formula, space group, case, theory, volume [A^3/atom], measured
orthorhombic AsNi5P3Sn, Cmc2_1, spin-paired calculation, r2SCAN, 13.6, -
orthorhombic Cl4Na2Ti, Pbam, -, r2SCAN+U+rVV10, 22.3, volume = 22.92 Å³/atom (diffraction)
rhombohedral Ag3As2K3, R-3m, -, r2SCAN, 27.6, volume = 27.64 Å³/atom (diffraction)
Ba2BeIrO6, P-3m1, -, r2SCAN, 13.6, -
orthorhombic N3Th2W, Immm, -, r2SCAN, 15.1, -
rhombohedral copper chromium disulfide, R-3m, -, r2SCAN, 18.4, CuCrS2 (R3m): volume = 16.35 Å³/atom (diffraction)
rhombohedral F6HgPd2, R3, -, r2SCAN, 15.7, -
MgCd3(O2)4, R-3, -, r2SCANh, 11.6, -
rhombohedral CoNaO6Pt2, R3, -, r2SCAN, 13.2, -
Mn3O4, Cmmm, -, r2SCAN+U, 11.7, "Mn3O4 (I41/amd): volume = 11.25 Å³/atom (295 K, diffraction)"
monoclinic Al2Mg2N5Sb, P2_1, -, r2SCAN+rVV10, 12.0, -
orthorhombic B2CaRh2Ru, Cmmm, -, PBEsol, 12.8, -
orthorhombic O7PuTc2, Cmc2_1, -, r2SCAN, 12.7, -
orthorhombic CrMnNaO4, Imma, -, PBE, 11.1, -
RbKNb2O6, P4mm, -, r2SCAN, 13.4, -
szmikite (MnSO4·H2O), -, -, r2SCAN+U+rVV10, 10.4, volume = 10.59 Å³/atom (diffraction)
tetragonal InKO2, I-42d, -, r2SCAN, 17.9, -
rhombohedral BiO6Ra2Ta, R3, -, HSE06, 18.2, -
Re2CoRu, Pmm2, -, r2SCAN, 13.3, -
rhombohedral MnNi2O6Te, R3, -, r2SCAN+U, 10.9, -
ZrSi3C4, P3m1, -, PBE, 11.9, -
tetragonal Cl4CsTi, P4/mmm, -, r2SCAN+U+rVV10, 31.4, -
orthorhombic caesium metavanadate, Imma, -, r2SCAN, 20.4, CsVO3 (Pbcm): volume = 19.11 Å³/atom (diffraction)
monoclinic beryllium silicon nitride, Pm, -, HSE06, 8.2, BeSiN2 (Pna21): volume = 8.36 Å³/atom (diffraction)